Nb6SiAs (space group Pm-3) | MACE-MPA-0 (machine-learned potential) | mean atomic volume 17.0 Å^3/atom
ScInTiSiO7 (space group P1) | DFT-PBEsol | mean atomic volume 12.6 Å^3/atom
Sr2HfSnO6 (space group P4/m), uniaxial strain ε = -0.8% along [100] | SevenNet-0 (machine-learned potential) | mean atomic volume 13.8 Å^3/atom
VMnFe4 (space group P-6m2) | MACE-MPA-0 (machine-learned potential) | mean atomic volume 12.0 Å^3/atom
NbTiS4 (space group P-6m2) | GFN1-xTB (tight binding) | mean atomic volume 16.4 Å^3/atom
Zr2TiN3 (space group P-3m1) | MACE-MPA-0 (machine-learned potential) | mean atomic volume 11.4 Å^3/atom
ordered MoS1.5Se0.5 (space group P3m1) | GFN1-xTB (tight binding) (remark: doubtful: it relaxed to a cell whose proportions differ from the given one's by over 8%) | mean atomic volume 18.5 Å^3/atom
AlPS4 (space group I222), +2.4% biaxial strain parallel to (001) | MACE-MPA-0+D3(BJ) (machine-learned potential) (remark: doubtful: it relaxed to a cell whose proportions differ from the given one's by over 8%) | mean atomic volume 24.6 Å^3/atom [measured: unstrained AlPS4 (P222): volume 23.99 Å³/atom (diffraction)]
TiPtSe2Te2 (space group Pm) | optB88-vdW | mean atomic volume 25.4 Å^3/atom
Si2GeO6 (space group C2), -1% biaxial strain parallel to (001) | vdW-DF2 | mean atomic volume 13.0 Å^3/atom
Ag2Cu2OS (space group Cmm2) | DFT-PBE | mean atomic volume 19.1 Å^3/atom
Au2Cu3NiSn2 (space group Pm) | DFT-PBE | mean atomic volume 16.0 Å^3/atom
zinc-blende GaAs (space group F-43m), -1% biaxial strain parallel to (001) | GFN1-xTB (tight binding) | mean atomic volume 23.8 Å^3/atom [measured: unstrained GaAs (F-43m): volume 22.59 Å³/atom (diffraction)]
Na2Hf3Cl8 (space group R3m), +1.5% biaxial strain parallel to (11-20) | DFT (r2SCAN) | mean atomic volume 23.4 Å^3/atom
CaS3 (space group Pmm2) | DFT-PBEsol (remark: doubtful: the k-mesh, or the interpolation on it, may be too coarse) | mean atomic volume 20.9 Å^3/atom
tetragonal Ruddlesden-Popper Sr3Hf2O7 (space group I4/mmm), at 1.5 GPa | DFT (r2SCAN) | mean atomic volume 14.5 Å^3/atom
tetragonal LaVO4 (space group I41/amd), +3% biaxial strain in the (100) plane | DFT (LDA) | mean atomic volume 15.3 Å^3/atom [measured: unstrained LaVO4 (P21/c): volume 13.90 Å³/atom (293 K, diffraction)]
NaCuSe (space group P4/nmm) | PBE+D3(BJ)+U | mean atomic volume 18.1 Å^3/atom [measured: volume 19.11 Å³/atom (diffraction)]
ordered Sn0.5Ge0.5 (space group F-43m), at a pressure of 6 GPa | DFT-PBEsol | mean atomic volume 26.3 Å^3/atom
monoclinic InGaO3 (space group C2/m), at a pressure of 5 GPa | PET-OMat-S+D3(BJ) (machine-learned potential) | mean atomic volume 12.2 Å^3/atom [measured: InGaO3 (P63/mmc) at ambient pressure: volume 11.42 Å³/atom (diffraction)]
CoAsP (space group P21), -1.2% biaxial strain parallel to (001) | PET-OMat-S (machine-learned potential) | mean atomic volume 14.2 Å^3/atom
ZrSi2O6 (space group C222), at a pressure of 3 GPa | DFT-PBEsol | mean atomic volume 16.7 Å^3/atom
PbSb2O6-type SrSb2O6 (space group P-31m), -3.6% biaxial strain parallel to (0001) | PET-OMat-S (machine-learned potential) | mean atomic volume 14.5 Å^3/atom [measured: unstrained SrSb2O6 (P-31m): volume 14.35 Å³/atom (294 K, diffraction)]
NaBH4 (space group P42/nmc), started as P42/nmc | DFT (LDA) | mean atomic volume 8.1 Å^3/atom
Cs6OCl4 (space group R-3c) | DFT (r2SCAN) | mean atomic volume 39.1 Å^3/atom [measured: volume 38.18 Å³/atom (diffraction)]
cubic LaCoO3, at a pressure of 6 GPa | DFT-PBEsol | mean atomic volume 10.5 Å^3/atom [measured: LaCoO3 (Pm-3m) at ambient pressure: volume 11.15 Å³/atom (diffraction)]
SnO2 (space group P63mc) | r2SCAN+D3(BJ) | mean atomic volume 12.9 Å^3/atom [measured: SnO2 (P42/mnm): volume 11.92 Å³/atom (diffraction)]
PbMgSSe (space group Pmm2) | DFT-PBEsol | mean atomic volume 24.9 Å^3/atom
1T-PtSe2 | vdW-DF-C09 | mean atomic volume 20.3 Å^3/atom [measured: volume 20.18 Å³/atom (diffraction)]
ordered Sn0.375Si0.125Ge0.5 (space group Cm) | DFT-PBE | mean atomic volume 27.8 Å^3/atom
Ga3PAs2 (space group Cm), uniaxial strain ε = +1.2% along [001] | PBE+D3(BJ) | mean atomic volume 22.4 Å^3/atom
TiSeTe (space group P-3m1), +1% biaxial strain parallel to (0001) | PBE+D3(BJ) | mean atomic volume 23.8 Å^3/atom